Simulation summary

With r2SCAN+SOC, we obtain for an antimony substitutional on tantalum (SbTa) in intermetallic Ta2Co in I4/mcm, No. 140 (on 1 of 16 sublattice sites) a density of states within about 0.4 eV of the Fermi energy of 0.872 states/eV per atom.
With vdW-DF3-opt2, we obtain for rock-salt cupric oxide a density of states within about 0.4 eV of the Fermi energy of 0.727 states/eV per atom, an isotropic shear modulus μ (Hill approximation) of 36.80 GPa, a Young's modulus (Voigt–Reuss–Hill average) of 104.0 GPa, an elastic stiffness c11 of 231.0 GPa, an elastic stiffness c12 of 181.0 GPa and an elastic stiffness c44 of 47.65 GPa. Experimentally, CuO (C2/c) has a shear modulus of 47 GPa (polycrystal, measured elastic data extrapolated to full density) and a Young's modulus of 125 GPa (polycrystal, measured elastic data extrapolated to full density).
Calculations on ThPt4Ge12 (thorium platinum germanide) in Im-3, No. 204 with DFT-HSE06 yield a density of states within about 0.4 eV of the Fermi energy of 0.379 states/eV per atom.
With BEEF-vdW, we obtain for CoV2Se4 (cobalt vanadium selenide) in C2/m, No. 12 (remark: doubtful: the average over energy may be far from the value at the Fermi level itself, and can even change the other way) a density of states within about 0.4 eV of the Fermi energy of 0.789 states/eV per atom.